DFT results

rock-salt HfC [Fm-3m] | PBEsol | lattice parameter a 4.609 Å | volumetric mass density 12.92 g/cm³ | average nearest-neighbor distance ⟨d_NN⟩ 2.305 Å | mean Hf–neighbor distance (6 nearest neighbors) 2.305 Å; vs measured: a = 4.636 Å (X-ray diffraction), density 12.67 g/cm³ (NaCl type, X-ray density)
rock-salt SrSe [Fm-3m], -3% biaxial strain in the (001) plane | r²SCAN | strain energy 23.42 meV per atom | average in-plane normal stress (+ tensile, − compressive) -4.231 GPa
breithauptite (nickel monoantimonide) [P63/mmc], at 20 GPa | r²SCAN | intrinsic resistivity at 300 K 5.5 uOhm cm
hcp rhenium [P63/mmc], at 2.5 GPa | PBEsol | basal-plane ρ_e-ph at room temperature 13.71 uOhm cm | phonon contribution to the c-axis resistivity at room temperature 9.669 uOhm cm | electron-phonon interaction constant lambda 0.659 | mean free path of electrons at room temperature 5.673 nm; vs measured: Re (P63/mmc) at ambient pressure: resistivity 17.5 μΩ cm (single crystal, in the basal plane, 275 K), electron–phonon coupling constant 0.46 (by McMillan's formula); Re (hcp, P63/mmc) at ambient pressure: resistivity 17.63 μΩ cm (single crystal, along c, 300 K)
O3-RhNaO2 | PBEsol | cell volume per atom 10.7 Å³/atom; vs measured: volume 10.75 Å³/atom (diffraction)
2H-stannic sulfide [P-3m1], +1.5% biaxial strain in the (0001) plane | PBE+D3(BJ) | average electron effective mass 0.39 m0
sodium azide (NaN3) [R-3m], at 9 GPa | HSE06@PBE | theoretical VBM–CBM gap 4.83 eV
zinc-blende AlP [F-43m], at 4.5 GPa | PBE0 | theoretical minimum vertical band gap 5.336 eV; vs measured: AlP (zincblende, F-43m) at ambient pressure: smallest direct gap 3.63 eV (at zone centre, extrapolated to 0 K)
B4 magnesium selenide | PBE | cell volume per atom 26.9 Å³/atom
Al2PN [P-4m2] | PBEsol | G_VRH 59.20 GPa | polycrystalline Young's modulus (Hill) 153.3 GPa | second-order elastic constant C11 196.8 GPa | second-order elastic constant C12 80.11 GPa | second-order elastic constant C13 102.1 GPa | second-order elastic constant C33 160.1 GPa
Au2Al3Ga [Pn-3m] | PET-OMAD-S (machine-learned potential) | cell volume per atom 18.2 Å³/atom
hexagonal gallium mononitride, -1.5% biaxial strain in the (0001) plane | PBEsol | G_VRH 107.7 GPa | polycrystalline Young's modulus (Hill) 275.7 GPa | second-order elastic constant C11 369.9 GPa | second-order elastic constant C12 152.6 GPa | second-order elastic constant C13 104.5 GPa; vs measured: unstrained GaN (P63mc): Young's modulus 290 GPa; unstrained GaN (hexagonal, P63mc): shear modulus 121 GPa (Voigt average of measured single-crystal stiffnesses); unstrained GaN (wurtzite, P63mc): C11 390 GPa, C12 141 GPa (300 K), C13 110 GPa (298 K)
ordered Sc0.5In0.5N [P-4m2] | PBE | minimum optical phonon frequency ω_min at the Γ point (imaginary modes negative) 160.8 1/cm
B20 TcSi | PET-OMAD-S (machine-learned potential) | cell volume per atom 13.2 Å³/atom
ordered Hg0.5Zn0.5Te [P3m1] | PET-OMAD-S (machine-learned potential) | bulk modulus K 43 GPa
ordered K0.25Na0.75I [Pm-3m] | PBE | average electron effective mass 0.30 m0
Li2K2TeS [Imma] | WC (remark: doubtful) | directionally averaged hole effective mass (harmonic mean) 1.051 m0
calcite CaCO3 [R-3c], at 10 GPa | r²SCAN+rVV10 | directionally averaged hole effective mass (harmonic mean) 2.403 m0
ZnMgSSe [Pmm2], +1.6% biaxial strain in the (010) plane | PW91 | directionally averaged hole effective mass (harmonic mean) 0.401 m0 | strain energy 3.496 meV per atom | average in-plane normal stress (+ tensile, − compressive) 1.461 GPa
cadmium dichloride (CdCl2) [Pnnm] | PET-OMAD-S (machine-learned potential) | cell volume per atom 24.4 Å³/atom; vs measured: CdCl2 (R-3m): volume 24.94 Å³/atom (diffraction)
Ta3TiC4 [Pm-3m] | PBEsol | E_f -0.78 eV/atom
Mg2La [Fd-3m], on the lattice of LaAl2 | PBEsol | average nearest-neighbor distance ⟨d_NN⟩ 3.013 Å | ⟨d_NN⟩ (Mg site, 6-fold coordination) 2.849 Å
niobium hemicarbide (Nb2C) [P-3m1] | r²SCAN | ρλ perpendicular to the c-axis 26.96 10⁻¹⁶ Ω m² | ρλ along the c-axis 22.88 10⁻¹⁶ Ω m²
Ir2Sr [Fd-3m] | PET-OMAD-S (machine-learned potential) | G_VRH 54.41 GPa | polycrystalline Young's modulus (Hill) 146.3 GPa | second-order elastic constant C11 222.7 GPa | second-order elastic constant C12 123.5 GPa | second-order elastic constant C44 57.88 GPa | Voigt-Reuss-Hill Poisson ratio ν_VRH 0.344
B2 AlIr | MACE-MPA-0 (machine-learned potential) | cell volume per atom 13.6 Å³/atom
L12 Ga3Sc [Pm-3m], -2.25% biaxial strain in the (111) plane | r²SCAN | density of electronic states g(E) within roughly 0.2 eV on either side of the Fermi level 0.401 states/eV per atom | direction-averaged Drude plasma frequency 6.912 eV | intraband plasma frequency ω_p (E ∥ ab) 6.763 eV | ω_p ∥ c 7.201 eV | ρ × λ (directional average) 9.694 10⁻¹⁶ Ω m² | ρλ perpendicular to the c-axis 10.30 10⁻¹⁶ Ω m²
MgZn2O3 [I-4m2], +1.5% uniaxial strain along [001] | PET-MAD-S 1.6 (machine-learned potential) | strain energy 0.447 meV per atom | uniaxial stress (tension positive) 0.849 GPa
beta-dimagnesium silicide, +3% uniaxial strain along [001], other dimensions held | PBEsol | average nearest-neighbor distance ⟨d_NN⟩ 2.765 Å | smallest first-neighbour distance of magnesium 2.765 Å | distance from Mg to its farthest first-shell neighbor 2.765 Å
Zn2HgTe3 [I-4m2] | Stillinger-Weber (force field) | cell volume per atom 30.1 Å³/atom
hcp elemental magnesium [P63/mmc] | r²SCAN | density of electronic states g(E) within roughly 0.2 eV on either side of the Fermi level 0.335 states/eV per atom | mean Fermi speed 10.48 10⁵ m/s
zinc blende ZnS, +2.4% biaxial strain in the (001) plane, other dimensions held | PBE (remark: without LO-TO splitting) | top zone-centre optical mode 243 1/cm; vs measured: unstrained ZnS (F-43m): highest zone-centre phonon 278 cm⁻¹ (at 16 K, by Raman scattering)
B2 YAu [Pm-3m] | r²SCAN | bulk modulus K 95 GPa